Simulation summary

Task: estimate the HISS+SOC result for HfTa2WC4 (P2/m).
Answer: calculated band gap 0.00 eV

Q: What does HISS+SOC give for a film with its surfaces parallel to the (010) planes of TaWMo₂ (approximately 9 Å thick, indexed in the ordered unit cell, with Ti on the outermost Mo sites)?
A: The calculated band gap is 0.00 eV.

Task: estimate the PBEsol result for a Nb₈Ge(110) slab (Fmmm, no. 69) (8.3 Å thick film).
Answer: calculated band gap 0.00 eV

Task: estimate the PBEsol result for monoclinic AlNbO4 (C2/m).
Answer: calculated band gap 3.55 eV

Task: estimate the MS-PBEl result for a Si₅C₃(11-20) slab (P3m1, no. 156) (7.9 Å thick film).
Answer: calculated band gap 0.00 eV

Q: What does r2SCAN give for a CaRhSi(101) slab (P4/nmm, no. 129) (14.0 Å thick film)?
A: The calculated band gap is 0.00 eV.

Q: What does BEEF-vdW give for TaNi₂Al₃ (P4/mmm, no. 123)?
A: The calculated band gap is 0.00 eV.

Q: What does HISS give for fluorite-type radium fluoride?
A: The calculated band gap is 8.89 eV.

Task: estimate the r2SCAN result for ordered Mo₀.₅W₀.₅Ir₂Al (P4/mmm, no. 123).
Answer: calculated band gap 0.00 eV

Task: estimate the SCAN result for Ga₅NP₄ (Imm2, no. 44).
Answer: calculated band gap 0.62 eV

Task: estimate the HSE12s result for a TiTa₂NbC₄(100) slab (I-4m2, no. 119) (6.6 Å thick film).
Answer: calculated band gap 0.00 eV

Q: What does HSE06 give for an inverse Heusler Fe₂CoSi(110) slab (F-43m, no. 216) (5.9 Å thick film)?
A: The calculated band gap is 0.00 eV.

Task: estimate the HISS result for an Al₂CS(110) slab (I-42d, no. 122) (10.6 Å thick film).
Answer: calculated band gap 2.55 eV

Q: What does HSE06 give for ordered MgSn₀.₅Ge₁.₅O₃ (Cm, no. 8)?
A: The calculated band gap is 2.61 eV.

Task: estimate the WC result for an orthorhombic ruthenium diboride(100) slab (7.1 Å thick film).
Answer: calculated band gap 0.00 eV
Measurements on bulk RuB2 (orthorhombic layered, puckered boron honeycomb, Pmmn) find a band gap of 0 eV (metallic, no gap).

Task: estimate the r2SCAN+rVV10 result for a MgAg₄Al₂(0001) slab (R-3m, no. 166) (20.8 Å thick film).
Answer: calculated band gap 0.00 eV

Task: estimate the HSE06 result for CoPtCu4 (P-3m1).
Answer: calculated band gap 0.00 eV

Q: What does HSE06 give for ordered Ge₀.₅Si₃.₅C (P1, no. 1) (remark: doubtful)?
A: The calculated band gap is 0.36 eV.

Q: What does HSE06 give for an YScAuAg(110) slab (P4mm, no. 99) (4.9 Å thick film)?
A: The calculated band gap is 0.00 eV.

Q: What does HSE06 give for ScHfPd₄Pt₂ (P-4m2, no. 115)?
A: The calculated band gap is 0.00 eV.

Q: What does PBEsol give for the (001) surface of NiTa2O6 (P42/mnm) (9.0 Å film)?
A: The calculated band gap is 0.23 eV.

Task: estimate the HSE06+D3(BJ) result for ordered PtS₀.₂₅SeTe₀.₇₅ (Pm, no. 6).
Answer: calculated band gap 0.00 eV

Task: estimate the r2SCAN+SOC result for a Pd₂AuBi₄(10-11) slab (R-3m, no. 166) (3.9 Å thick film).
Answer: calculated band gap 0.00 eV

Task: estimate the BEEF-vdW result for a film with its surfaces parallel to the (100) planes of V₃Rh₇ (~13 Å slab cut parallel to the {110} planes of the cubic parent structure).
Answer: calculated band gap 0.00 eV

Task: estimate the HSE06 result for HfZrMo (I4mm, no. 107).
Answer: calculated band gap 0.00 eV

Q: What does r2SCAN give for the (11-20) surface of AuIn2SnBi (P3m1) (6.8 Å film)?
A: The calculated band gap is 0.00 eV.

Q: What does r2SCAN+D4 give for In2Al5GaTe3SeS4 (Cm)?
A: The calculated band gap is 0.78 eV.

Task: estimate the PBEsol result for a CaY₂Au₂CuIn₃(110) slab (Amm2, no. 38) (5.4 Å thick film).
Answer: calculated band gap 0.00 eV

Q: What does HSEsol give for a film with its surfaces parallel to the (110) planes of Pd₅Sn (~9 Å slab cut parallel to the {111} planes of the cubic parent structure)?
A: The calculated band gap is 0.00 eV.

Task: estimate the HSE06 result for Sc₃RhGaAl₂Ge₂ (Amm2, no. 38).
Answer: calculated band gap 0.00 eV

Task: estimate the N12-SX result for FeNiTi2O6 (R3).
Answer: calculated band gap 2.41 eV

Q: What does CAM-B3LYP give for ordered Zn₀.₅Cd₀.₅Sn₀.₅Ge₀.₅As₂ (P1, no. 1)?
A: The calculated band gap is 2.72 eV.